DFT results

GGA-PBEsol gives a sheet of ZrTiSn2S8 (+1.5% biaxial strain in its plane) a CBM effective mass of 1.08 m₀. GGA-PBEsol predicts that rhombohedral ordered Cd0.25Zn0.75Se (R3m) has a volume of 24.2 A^3/atom. GGA-PBEsol predicts that tetragonal Cr1 N1 (I4/mmm) (biaxially strained by +2.4% in the (001) plane, cell otherwise fixed) (remark: doubtful) has an average DOS within approximately ±0.4 eV of the Fermi level of 0.600 states/eV per atom. HSE06@PBE predicts that tetragonal I6 Na2 Pb1 Sn1 (P4/m) has a computed smallest valence-to-conduction band gap at the same k-point of 1.493 eV. r²SCAN predicts that hexagonal Ag1 Ce1 Sn1 (P63mc) has a magnetization M of 0.35 μB/atom. LDA predicts that hexagonal ordered W0.75Mo0.25S2 (P-6m2) has a volume of 17.0 A^3/atom. GGA-PBEsol gives SrAlSn (P-6m2) a ρ of 4.575 g/cm3, a nearest-neighbor distance averaged over all atoms of 2.935 angstrom, a lattice constant a of 4.571 angstrom, a c lattice constant of 4.681 angstrom and a Sn-site bond length averaged over the 3 nearest neighbours of 2.639 angstrom. GGA-PBEsol gives hexagonal Cl1 Sb1 Sn2 (P-6m2) a compression modulus of 40 GPa. GLLB-SC predicts that Ge4S2SeTe (Pm) has a computed smallest valence-to-conduction band gap at the same k-point of 1.195 eV. MACE-MPA-0+D3(BJ) (machine-learned potential) gives monoclinic ordered W0.75Mo0.25Se1.25Te0.75 (Pm) a volume of 22.1 A^3/atom. Measurements on AuTe2I (Pmma) find a volume of 30.24 Å³/atom (diffraction). SevenNet-l3i5 (machine-learned potential) gives AuTe2I (Pmma) a volume of 32.6 A^3/atom. r²SCAN predicts that a two-dimensional structure of Mo1 Re1 S4 has a WF of 4.49 eV.